First-principles data

hexagonal diamond Si, uniaxially strained by +0.5% along [0001] / modified Tersoff (force field) / V/N: 20 Å3/atom; vs experiment: unstrained Si (Fd-3m): volume = 20.02 Å³/atom (298 K, diffraction)
K2YBiS4 (P2/m) / GGA-PBEsol / V/N: 26 Å3/atom
AlGa3Se2S2 (Pm) / rVV10 / harmonic average of the effective mass of holes over crystal directions: 0.247 m₀ / G_VRH: 18.10 GPa / Young's modulus (Voigt–Reuss–Hill average): 46.01 GPa / highest Γ-point phonon frequency of the simulation cell: 398.9 1/cm / mixing enthalpy with respect to P2/m Ga2SeS and P2/m Al2SeS: -11.93 meV atom⁻¹ / Poisson's ratio (Hill): 0.271
ordered Hg0.5Zn0.5Te (P-4m2), +3% (001) biaxial strain / GGA-PBEsol (remark: without LO-TO splitting) / maximum zone-center phonon frequency (no LO-TO splitting): 164 1/cm
PbSe (R3m) / optB86b-vdW / calculated band gap: 1.4 eV; vs experiment: PbSe (rocksalt, Fm-3m): band gap = 0.18 eV (82 K, optical absorption)
TaRuAs (F-43m) / PET-OMat-S (machine-learned potential) / V/N: 18 Å3/atom
CuAu7Ag2 (C2) / GGA-PBEsol / DOS within ~0.4 eV of E_F: 0.266 states/eV per atom / G_VRH: 29.58 GPa / Young's modulus (Voigt–Reuss–Hill average): 83.64 GPa / highest Γ-point phonon frequency of the simulation cell: 175.6 1/cm / mixing enthalpy with respect to Immm Au4Ag and Immm Cu4Ag: -6.424 meV atom⁻¹ / Poisson's ratio (Hill): 0.414
Bi2WO6 (Aea2), [010] axis strained by -2.25%, remaining dimensions unchanged / GW (G₀W₀@HSE06) / calculated band gap: 3.6 eV
ScTaP2 (R-3m), cell parameters taken from ScZrP2 / GGA-PBEsol / DOS within ~0.2 eV of E_F: 0.396 states/eV per atom / average band velocity magnitude at E_F: 4.982 10⁵ m/s / orientationally averaged unscreened plasma frequency: 4.111 eV / basal-plane Drude plasma energy ħω_p: 4.367 eV / Drude ħω_p (c-axis component): 3.545 eV / direction-averaged ρλ: 16.24 10⁻¹⁶ Ω m²
L21 ScPd2In / GGA-PBEsol / formation energy per atom: -0.9 eV atom⁻¹
Ga5AlN2P4 (P3m1), cell parameters taken from Ga5AlN2As4 / PET-OMat-S (machine-learned potential) (remark: without LO-TO splitting) / maximum zone-center phonon frequency (no LO-TO splitting): 538 1/cm
K3BO3 (P63/m), on the lattice of Tl3BO3 / r²SCAN / calculated E_g^dir: 1.525 eV
Pt2Ni2CuRu3 (Fmmm) / GGA-PBEsol / formation energy per atom: 0.1 eV atom⁻¹
Sr2Cr3As2O2 (I-4m2) / HSEsol / V/N: 16 Å3/atom
HgAl2Se4 (P-42m) / HSE (remark: without LO-TO splitting) / maximum zone-center phonon frequency (no LO-TO splitting): 401 1/cm
InSnCu4 (F-43m) / MACE-MPA-0 (machine-learned potential) / V/N: 16 Å3/atom
In2SnBi2 (C2/m), -0.5% (100) biaxial strain / r²SCAN (remark: doubtful) / DOS within ~0.2 eV of E_F: 0.421 states/eV per atom / strain energy per atom: 0.301 meV atom⁻¹
WO3 (Pbcm) / r²SCAN / calculated band gap: 1.7 eV; vs experiment: WO3 (γ, monoclinic I): band gap = 2.6 eV (298 K)
Ta2N (P63/mmc), cell parameters taken from Mo2N / HSE / calculated band gap: 0.0 eV; vs experiment: unstrained Ta2N (phase not stated): band gap = 0 eV (metallic, no gap)
BaZnCu (P-6m2) / r2SCAN+D3(BJ)-ATM / ab-plane ρ × λ: 12.75 10⁻¹⁶ Ω m² / out-of-plane (c-axis) ρλ product: 15.99 10⁻¹⁶ Ω m²
RuAl2 (I4/mmm) / rSCAN / V/N: 14 Å3/atom
ordered AlP0.5As0.5 (R3m) / TM / calculated E_g^dir: 2.223 eV
La2CdO2 (I4/mmm) / GGA-PBEsol / formation energy per atom: -2.4 eV atom⁻¹
Sr2Ga2Al2TeS7 (Cm), uniaxially strained by +2.4% along [100] / PET-OMAD-S (machine-learned potential) / strain energy per atom: 1.938 meV atom⁻¹ / applied uniaxial stress (σ > 0 for tension): 1.060 GPa
Ba2InBiO6 (R-3) / r²SCAN (remark: doubtful) / average high-frequency dielectric constant: 5.532 / static refractive index n(0) averaged over directions: 2.352
Ba3MgAg2 (P4/mmm) / r2SCAN+SOC / V/N: 36 Å3/atom
Al3GaS4Te2 (Cm) / r²SCAN / min. optical phonon freq. at Γ (imag. as negative): 39.25 1/cm
TiMoVCrC2 (P4mm) / optB88-vdW / V/N: 11 Å3/atom
SrCa2N2 (P-3m1) / PET-OMat-S+D3(BJ) (machine-learned potential) / G_VRH: 32.89 GPa / Young's modulus (Voigt–Reuss–Hill average): 85.06 GPa / elastic modulus C11: 127.1 GPa / elastic modulus C12: 51.17 GPa / elastic modulus C13: 50.99 GPa / elastic modulus C33: 76.49 GPa
KGeSb (P3m1) / r²SCAN / ρ: 4.051 g/cm3 / mean NN distance: 2.953 Å / a: 4.161 Å / c-axis length: 6.383 Å / ⟨d⟩ from the K site to its 6 NNs: 3.497 Å
Cs2MgC2O6 (R-3m) / GGA-PBEsol (remark: doubtful: it relaxed to a cell whose proportions differ from the given one's by over 8%) / electron effective mass m*: 0.80 m₀
PtAu3 (P4/mmm) / r²SCAN / calculated band gap: 0.0 eV